We ran SevenNet-l3i5 (machine-learned potential) on cubic Nb (niobium) (Fd-3m) and found that its bulk modulus B_0 is 190 GPa. Measurements on Nb (bcc, Im-3m) find a bulk modulus of 169 GPa.